Computed values

| Formula | Space group | Theory | Remark | Result | expt. |
|---|---|---|---|---|---|
| thallium mercury telluride Tl₂Hg₃Te₄ | C2/c, monoclinic | PBE0 | - | heat of formation -0.30 eV/atom | - |
| rhombohedral CsGeCl3 | R3m | vdW-DF-cx | - | heat of formation -1.52 eV/atom | - |
| Pd₂MnSn intermetallic | Fm3̄m, cubic | r2SCAN+D4 | - | mean atomic volume 16.1 A^3/atom | volume = 16.25 Å³/atom (diffraction) |
| hcp Sc | P63/mmc | rVV10 | - | mean atomic volume 24.3 A^3/atom | volume = 24.97 Å³/atom (diffraction) |
| Au2HfAl | Fm-3m | PBE | - | lattice parameter a 6.623 Å | a = 6.55 Å (Cu2AlMn type, from two-phase alloy of this nominal composition, X-ray powder diffraction) |
| hexagonal Fe₂P | - | vdW-DF2 | - | C33 250 GPa; C44 73.2 GPa; C66 73.6 GPa | - |
| monoclinic CePO₄ | - | SCAN | - | heat of formation -3.27 eV/atom | formation enthalpy = -1964 kJ/mol (powder, 298 K, oxide melt solution calorimetry) |
| spinel Ni₃S₄ | - | r2SCAN+D3 | D3 may have made this false | total magnetic moment per atom 0.04 μB per atom | - |